Simulation summary

## thenardite (Na2SO4) (space group Fddd)
DFT (PBEsol) results
average volume per atom: 12.8 Å³/atom
experiment: volume 12.67 Å³/atom (diffraction)

## Ga2AlP2As (space group P3m1)
PET-OMat-S (machine-learned potential) results
isotropic shear modulus μ (Hill approximation): 45.08 GPa
Hill Young's modulus EH: 111.8 GPa
C11: 139.2 GPa
C12: 41.67 GPa
C13: 33.27 GPa
C33: 149.9 GPa

## monoclinic Mn₂MoO₇Si (space group Cm)
DFT (PBEsol) results
net magnetic moment μ: 0.91 μ_B/atom

## monoclinic AgAu₃Pd₂ (space group C2/m)
vdW-DF2 results
average volume per atom: 19.5 Å³/atom

## orthorhombic CdTe₅ (space group Pmna)
DFT (PBEsol) results
ΔHf: 0.08 eV per atom

## tetragonal FeO₆Sr₂Ta (space group P4/mmm)
DFT (r2SCAN) results
net magnetic moment μ: 0.47 μ_B/atom

## PtFeNi6 (space group Cmmm)
DFT (PBEsol) results
ΔHf: -0.06 eV per atom

## monoclinic CuZr (space group Cm)
DFT (PBEsol) results
ΔHf: -0.14 eV per atom

## orthorhombic ordered W₀.₂₅Mo₀.₇₅S₂ (space group Imm2), biaxial ε∥ = -0.8%, (010) plane
PBE+D3(BJ) results
average volume per atom: 17.1 Å³/atom

## tetragonal Co₄FePt₃ (space group I4/mmm)
DFT (PBEsol) results
cell length a: 5.249 Å
unit-cell parameter c: 7.239 Å
ρ_calc: 14.60 g/cc
average nearest-neighbour interatomic distance: 2.592 Å
minimum distance from Fe to its nearest neighbors: 2.592 Å
largest Fe–ligand distance in the first coordination shell: 2.625 Å

## sodalite-type magnesium oxide
DFT (PBE) results
calculated smallest direct gap: 2.917 eV
experiment: MgO (Fm-3m): band gap 7.8 eV (direct)

## rhombohedral ordered AlSe₀.₅S₀.₅ (space group R3m), biaxial ε∥ = +1.2%, (0001) plane
PET-OMAD-S+D3(BJ) (machine-learned potential) results
energy relative to the unstrained structure: 2.298 meV/atom
⟨σ∥⟩ (tension positive): 1.359 GPa

## trigonal SSeZr (space group P3̄m1)
PBE+D3(BJ) results
bulk modulus B: 37 GPa

## orthorhombic GeO₈Ti₃ (space group Pmmm)
DFT (r2SCAN) results
average volume per atom: 10.2 Å³/atom

## tetragonal Co₃Ni₃PtW (space group P4̄m2)
DFT (PBEsol) results
average volume per atom: 11.5 Å³/atom

## BiS₆Sb₃, ultrathin sheet, in-plane strain: +0.8%, biaxial
PBE+D3(BJ) results
conduction band minimum below the vacuum level: 5.17 eV

## BaPd2P2 (space group P4/mmm), at 2 GPa
DFT (r2SCAN) results
average volume per atom: 20.5 Å³/atom

## barium monoferrite (BaFe₂S₄), uniaxially strained by +2% along [100]
DFT (PBE) results
unit-cell parameter c: 5.210 Å
ρ_calc: 3.966 g/cc
average nearest-neighbour interatomic distance: 2.362 Å
minimum distance from S to its nearest neighbors: 2.203 Å
largest S–ligand distance in the first coordination shell: 2.207 Å
mean strain normal to the load axis: -0.631 %
experiment: unstrained BaFe2S4 (β, I4/m): a = 7.678, c = 5.292 Å

## B2 AuZn (space group Pm-3m), at 5 GPa
r²SCAN+SOC results
average DOS within approximately ±0.2 eV of the Fermi level: 0.221 states/eV per atom
mean Fermi velocity ⟨vF⟩: 14.98 10⁵ m/s

## hexagonal GST-147 (space group P3̄m1)
DFT-LDA results
remark: doubtful: the gap is so narrow that the bands may be crossed or inverted
calculated bandgap energy: 0.10 eV
experiment: GeSb4Te7 (amorphous): optical gap 0.5 eV (film, optical transmission)

## trigonal ordered Ge₀.₅Si₀.₅O₂ (space group P3), P3 atomic arrangement with 62% mixed pairs
SevenNet-0 (machine-learned potential) results
ΔHf: -2.23 eV per atom

## MoReS2Se2 (space group R3m)
PBE+D3(BJ) results
ΔHf: -0.54 eV per atom

## orthorhombic zirconia (ZrO₂) (space group Pbcn), keeping the TiO₂ lattice
B3LYP results
calculated smallest direct gap: 6.176 eV
experiment: unstrained ZrO2 (monoclinic, P21/c): smallest direct gap 5.3 eV (electron energy loss spectroscopy)

## rhombohedral AgFe₂O₈Rh₃ (space group R3m)
PBE+U results
average volume per atom: 11.8 Å³/atom

## rhombohedral FeNi (space group R3̄m)
DFT (PBEsol) results
net magnetic moment μ: 1.54 μ_B/atom
experiment: Fe0.5Ni0.5 (alloy, Fm-3m): saturation moment per atom 1.69 μB (experimental value quoted from Swartzendruber et al.)

## orthorhombic GeSiTaZr (space group Pmmm)
DFT (PBE) results
ρ_calc: 8.797 g/cc
average nearest-neighbour interatomic distance: 2.672 Å
cell length a: 3.781 Å
unit-cell parameter b: 4.887 Å
unit-cell parameter c: 7.619 Å
average Zr-site bond length (4 nearest neighbors): 2.708 Å

## rock-salt vanadium carbide
PET-MAD-S 1.6 (machine-learned potential) results
remark: without LO-TO splitting
highest optical phonon frequency at Γ: 509 cm-1

## lonsdaleite germanium
DFT (r2SCAN) results
lowest optical-branch frequency at the BZ center (negative for an imaginary mode): 57.87 cm-1

## Ga4AlIn3Sb8 (space group R3m)
MACE-MPA-0 (machine-learned potential) results
bulk modulus B: 46 GPa

## α-cristobalite SiO2 (space group P41212), +1% uniaxial strain along [110]
PET-OMat-S (machine-learned potential) results
average volume per atom: 15.5 Å³/atom
experiment: unstrained SiO2 (P41212): volume 14.27 Å³/atom (diffraction)

## NaLiNb2O6 (space group R3), at 3 GPa
PBE0@PBE results
calculated smallest direct gap: 5.842 eV

## MnS (space group P63/mmc), at 5 GPa
DFT-LDA results
mean Fermi velocity ⟨vF⟩: 2.720 10⁵ m/s
maximum site-projected spin moment: 3.827 μB
experiment: MnS (α, Fm-3m) at ambient pressure: ordered moment 5 μB (for Mn, low temperature, neutron diffraction)